lead tin chloride (PbSnCl₄) (P4/nmm, no. 129) was studied in r²SCAN+rVV10, where its volume equals 25.9 Å³ per atom.
Within PET-MAD-S 1.6 (machine-learned potential), PdSe2 (P63/mmc) (at 3 GPa) is found to have a volume of 20.6 Å³ per atom. In the lab, PdSe2 (Pbca) at ambient pressure shows a volume of 21.20 Å³/atom (diffraction).
Pt₂Ru₂GeSi (R3m, no. 160) was studied in SevenNet-l3i5 (machine-learned potential), where its volume equals 16.0 Å³ per atom.
Within LDA, ReRu9 (P-6m2) is found to have a volume of 13.2 Å³ per atom.